When Ba4CaZn [P4/mmm] is calculated with LDA, the average volume per atom is 40.2 Å^3/atom.
We ran PBEsol on BaHfAs2O8 [C2/m] and found that its average volume per atom is 15.8 Å^3/atom.
We ran MS1 on YTiO3 [R3c] and found that its average volume per atom is 12.1 Å^3/atom. Experimentally, YTiO3 (Pnma) has a volume of 11.55 Å³/atom (293 K, diffraction).
We ran rVV10 on TaHf2S4Te2 [Cm] and found that its average volume per atom is 24.6 Å^3/atom.